compound; space group; system; theory; remark; result; experimental value
CdB4Sn; #47; Li_Cd, 1 in 4; r2SCAN+rVV10; doubtful: it includes the strain energy of another functional's geometry; substitutional energy -1.76 eV; -
K; Im-3m; (111) surface, 21.2 Å film; DFT-PBEsol; doubtful: it includes the strain energy of another functional's geometry; surface energy σ 0.15 J/m²; K (Im-3m): mean surface energy 0.12 J/m²
Janus PtSSe; P3m1; neutral S interstitial, 27-atom cell, from the pure elements; PBE+D3(BJ); -; formation enthalpy 2.63 eV; -
3R-WS2; #160; two-dimensional structure, 4 layers; HSE06@PBE; -; calculated energy gap 1.51 eV; WS2 (R3m): optical gap 2.02 eV (film, 1 layer, photoluminescence band centre)